Computed values

Within PBEsol, MnFe3Ni12 [P4/mmm] (with the lattice vectors of MnPd3Ni12) is found to have an elastic stiffness constant C13 of 123.4 GPa, an elastic stiffness constant C33 of 240.7 GPa, an elastic stiffness constant C44 of 123.8 GPa, a maximum atom-resolved spin moment of 3.358 μB, a VRH Poisson's ratio of 0.261 and a longitudinal acoustic velocity (polycrystalline average) of 5.787 km/s.

BaVO2H [P4/mmm] was studied in AM05, where its elastic stiffness constant C13 equals 65.53 GPa, its elastic stiffness constant C33 equals 167.4 GPa, its elastic stiffness constant C44 equals 82.22 GPa, its maximum atom-resolved spin moment equals 1.673 μB, its VRH Poisson's ratio equals 0.222 and its longitudinal acoustic velocity (polycrystalline average) equals 6.288 km/s.

PtSi [P63/mmc] (on the lattice of PtGe) was studied in r²SCAN, where its elastic stiffness constant C13 equals 65.16 GPa, its elastic stiffness constant C33 equals 347.3 GPa, its elastic stiffness constant C44 equals 44.33 GPa, its VRH Poisson's ratio equals 0.321, its longitudinal acoustic velocity (polycrystalline average) equals 4.325 km/s and its v_t (polycrystal) equals 2.218 km/s.

Within PBEsol, HgSiSe [P3m1] is found to have an elastic stiffness constant C13 of 39.19 GPa, an elastic stiffness constant C33 of 57.93 GPa, an elastic stiffness constant C44 of 15.29 GPa, a VRH Poisson's ratio of 0.363, a longitudinal acoustic velocity (polycrystalline average) of 2.859 km/s and a v_t (polycrystal) of 1.324 km/s.

ZrPd2O6 [P-31m] was studied in vdW-DF, where its elastic stiffness constant C13 equals 140.1 GPa, its elastic stiffness constant C33 equals 199.3 GPa, its elastic stiffness constant C44 equals 114.1 GPa, its VRH Poisson's ratio equals 0.300, its longitudinal acoustic velocity (polycrystalline average) equals 6.784 km/s and its v_t (polycrystal) equals 3.626 km/s.

Within HSE12s, SrIn [R-3m] (initially CuPt-type) is found to have an elastic stiffness constant C13 of 13.80 GPa, an elastic stiffness constant C33 of 65.72 GPa, an elastic stiffness constant C44 of 19.61 GPa, an energy per atom referenced to the R-3m structure of 143.5 meV/atom, a VRH Poisson's ratio of 0.337 and a longitudinal acoustic velocity (polycrystalline average) of 2.753 km/s.

copper(II) aluminate (CuAl2O4) [P-42m] was studied in PBEsol, where its elastic stiffness constant C13 equals 87.78 GPa, its elastic stiffness constant C33 equals 143.5 GPa, its elastic stiffness constant C44 equals 35.82 GPa, its maximum atom-resolved spin moment equals 0.589 μB and its VRH Poisson's ratio equals 0.392.

Within r²SCAN, LuV2 [P6/mmm] is found to have an elastic stiffness constant C13 of 68.36 GPa, an elastic stiffness constant C33 of 170.1 GPa, an elastic stiffness constant C44 of 42.16 GPa, a VRH Poisson's ratio of 0.312, a longitudinal acoustic velocity (polycrystalline average) of 4.511 km/s and a v_t (polycrystal) of 2.358 km/s.

Li2CdSiTe4 [I-42m] was studied in PBEsol+D3(BJ), where its elastic stiffness constant C13 equals 30.77 GPa, its elastic stiffness constant C33 equals 44.46 GPa, its elastic stiffness constant C44 equals 12.32 GPa, its VRH Poisson's ratio equals 0.359, its longitudinal acoustic velocity (polycrystalline average) equals 3.326 km/s and its v_t (polycrystal) equals 1.559 km/s.

Within r2SCAN+D3(BJ), VWS3Se [P3m1] is found to have an elastic stiffness constant C13 of 9.94 GPa, an elastic stiffness constant C33 of 51.55 GPa, an elastic stiffness constant C44 of 14.62 GPa, a maximum atom-resolved spin moment of 0.966 μB and a VRH Poisson's ratio of 0.222.

Within PBEsol, aluminum(II) oxide (AlO) [P4_12_12] is found to have an elastic stiffness constant C13 of 78.46 GPa, an elastic stiffness constant C33 of 207.8 GPa, an elastic stiffness constant C44 of 45.58 GPa and a VRH Poisson's ratio of 0.332.

Ga2Al5P7 [R3m] was studied in PBEsol, where its elastic stiffness constant C13 equals 45.20 GPa, its elastic stiffness constant C33 equals 168.8 GPa, its elastic stiffness constant C44 equals 41.97 GPa, its VRH Poisson's ratio equals 0.267, its Vickers hardness (empirical model) equals 7.206 GPa and its longitudinal acoustic velocity (polycrystalline average) equals 7.243 km/s.

When CdGeAs2 (I-42d) is measured, the Poisson's ratio is 0.315 and the longitudinal speed of sound is 3.78 km/s. cadmium germanium diarsenide (CdGeAs2) [P-4m2] was studied in PBEsol, where its elastic stiffness constant C13 equals 48.79 GPa, its elastic stiffness constant C33 equals 88.87 GPa, its elastic stiffness constant C44 equals 32.64 GPa, its VRH Poisson's ratio equals 0.336, its longitudinal acoustic velocity (polycrystalline average) equals 4.006 km/s and its v_t (polycrystal) equals 1.993 km/s.

Within PBEsol+U+SOC, CuAl3P2Se2 [P-4m2] is found to have an elastic stiffness constant C13 of 61.22 GPa, an elastic stiffness constant C33 of 107.5 GPa, an elastic stiffness constant C44 of 44.95 GPa, a VRH Poisson's ratio of 0.302, a longitudinal acoustic velocity (polycrystalline average) of 5.891 km/s and a v_t (polycrystal) of 3.138 km/s.

KLaIn2Cl6 [R3] was studied in PBEsol, where its elastic stiffness constant C13 equals 10.68 GPa, its elastic stiffness constant C33 equals 11.04 GPa, its elastic stiffness constant C44 equals 4.80 GPa, its VRH Poisson's ratio equals 0.384, its longitudinal acoustic velocity (polycrystalline average) equals 2.420 km/s and its v_t (polycrystal) equals 1.051 km/s.

Within PBEsol, ULa2O6 [P-3m1] is found to have an elastic stiffness constant C13 of 97.42 GPa, an elastic stiffness constant C33 of 184.6 GPa, an elastic stiffness constant C44 of 73.82 GPa, a VRH Poisson's ratio of 0.335, a longitudinal acoustic velocity (polycrystalline average) of 5.208 km/s and a v_t (polycrystal) of 2.596 km/s.

Within GAM, SbInF6 [R-3] (remark: doubtful: it relaxed to a cell whose proportions differ from the given one's by over 8%) is found to have an elastic stiffness constant C13 of 13.12 GPa, an elastic stiffness constant C33 of 42.50 GPa, an elastic stiffness constant C44 of 25.07 GPa, a VRH Poisson's ratio of 0.079, a longitudinal acoustic velocity (polycrystalline average) of 2.879 km/s and a v_t (polycrystal) of 1.947 km/s.

Within PBEsol, BaPdLiGa [R3m] is found to have an elastic stiffness constant C13 of 21.39 GPa, an elastic stiffness constant C33 of 53.98 GPa, an elastic stiffness constant C44 of 7.48 GPa, a VRH Poisson's ratio of 0.354, a longitudinal acoustic velocity (polycrystalline average) of 3.300 km/s and a v_t (polycrystal) of 1.568 km/s.

Within r2SCAN+D3(BJ), bismuth tribromide (BiBr3) [R-3] is found to have an elastic stiffness constant C13 of 4.77 GPa, an elastic stiffness constant C33 of 16.76 GPa, an elastic stiffness constant C44 of 4.83 GPa and a VRH Poisson's ratio of 0.278.

Within PBEsol, IrPd2 [I4/mmm] is found to have an elastic stiffness constant C13 of 208.8 GPa, an elastic stiffness constant C33 of 328.3 GPa, an elastic stiffness constant C44 of 121.0 GPa, a VRH Poisson's ratio of 0.329, a longitudinal acoustic velocity (polycrystalline average) of 4.977 km/s and a v_t (polycrystal) of 2.513 km/s.

PbSrSbBr [R3m] was studied in rev-vdW-DF2, where its elastic stiffness constant C13 equals 15.65 GPa, its elastic stiffness constant C33 equals 23.90 GPa, its elastic stiffness constant C44 equals 13.75 GPa, its 50th-percentile optical transition energy equals 3.243 eV and its VRH Poisson's ratio equals 0.264.

Within PBEsol, Sr2Ca2Sb2S [I4/mmm] is found to have an elastic stiffness constant C13 of 14.38 GPa, an elastic stiffness constant C33 of 93.31 GPa, an elastic stiffness constant C44 of 18.71 GPa, a VRH Poisson's ratio of 0.233, a longitudinal acoustic velocity (polycrystalline average) of 4.388 km/s and a v_t (polycrystal) of 2.589 km/s.

Within r²SCAN, GeZrO3 [R3m] is found to have an elastic stiffness constant C13 of 77.58 GPa, an elastic stiffness constant C33 of 110.1 GPa, an elastic stiffness constant C44 of 36.98 GPa, a VRH Poisson's ratio of 0.337, a longitudinal acoustic velocity (polycrystalline average) of 5.983 km/s and a v_t (polycrystal) of 2.970 km/s.

MgZrN2 [I4_1/amd] was studied in r²SCAN, where its elastic stiffness constant C13 equals 119.5 GPa, its elastic stiffness constant C33 equals 265.1 GPa, its elastic stiffness constant C44 equals 161.1 GPa, its VRH Poisson's ratio equals 0.210, its longitudinal acoustic velocity (polycrystalline average) equals 8.653 km/s and its v_t (polycrystal) equals 5.244 km/s.

SrPdSb2O6 [R3] was studied in PBEsol (remark: doubtful: the cell is unstable against strain in DFT), where its elastic stiffness constant C13 equals 27.14 GPa and its elastic stiffness constant C44 equals 6.45 GPa.

Within r2SCAN+D3(BJ), Sn5SSe9 [P3m1] is found to have an elastic stiffness constant C13 of 12.06 GPa, an elastic stiffness constant C33 of 27.87 GPa, an elastic stiffness constant C44 of 9.03 GPa and a VRH Poisson's ratio of 0.244.

TiSHCl [R3m] was studied in rVV10, where its elastic stiffness constant C13 equals 10.32 GPa, its elastic stiffness constant C33 equals 47.89 GPa, its elastic stiffness constant C44 equals 8.39 GPa and its VRH Poisson's ratio equals 0.273.

Mn2Ru4SiGe [P4/mmm] (on the lattice of Mn2Co4SiGe) was studied in r²SCAN, where its elastic stiffness constant C13 equals 383.8 GPa, its elastic stiffness constant C33 equals 694.1 GPa, its elastic stiffness constant C44 equals 263.4 GPa, its maximum atom-resolved spin moment equals 3.092 μB, its VRH Poisson's ratio equals 0.309 and its longitudinal acoustic velocity (polycrystalline average) equals 8.225 km/s.

CoPtNi2Cu4 [I4mm] was studied in PBEsol, where its elastic stiffness constant C13 equals 178.6 GPa, its elastic stiffness constant C33 equals 239.9 GPa, its elastic stiffness constant C44 equals 108.3 GPa, its maximum atom-resolved spin moment equals 1.699 μB, its VRH Poisson's ratio equals 0.349 and its longitudinal acoustic velocity (polycrystalline average) equals 5.105 km/s.

CrRu2Ni9 [P4/mmm] was studied in PBEsol, where its elastic stiffness constant C13 equals 198.5 GPa, its elastic stiffness constant C33 equals 330.1 GPa, its elastic stiffness constant C44 equals 150.1 GPa, its maximum atom-resolved spin moment equals 2.006 μB, its VRH Poisson's ratio equals 0.306 and its longitudinal acoustic velocity (polycrystalline average) equals 6.287 km/s.

Al2AsSb [R3m] was studied in LDA, where its elastic stiffness constant C13 equals 32.84 GPa, its elastic stiffness constant C33 equals 127.8 GPa, its elastic stiffness constant C44 equals 31.96 GPa, its VRH Poisson's ratio equals 0.260, its Vickers hardness (empirical model) equals 5.488 GPa and its longitudinal acoustic velocity (polycrystalline average) equals 5.215 km/s.

Within PBEsol, Li5HCl4 [I4/mmm] is found to have an elastic stiffness constant C13 of 19.76 GPa, an elastic stiffness constant C33 of 56.15 GPa, an elastic stiffness constant C44 of 25.17 GPa, a VRH Poisson's ratio of 0.217, a longitudinal acoustic velocity (polycrystalline average) of 5.792 km/s and a v_t (polycrystal) of 3.482 km/s.